Computed values

When ordered Ta0.5Nb0.5PtPd4 (space group C2/m, No. 12) is calculated with PET-OMat-S (machine-learned potential), the volume is 15.6 Å³/atom.
We ran TM on ordered Hg0.25Mg0.75Te0.25Se0.75 (space group Amm2, No. 38) and found that its volume is 28.2 Å³/atom.
When MgZnO2 (space group P63mc) is calculated with r2SCAN meta-GGA, the volume is 11.8 Å³/atom.
When full-Heusler SnCo2Mn is calculated with HSEsol, the volume is 13.4 Å³/atom. When it is measured, the volume is 13.57 Å³/atom (diffraction).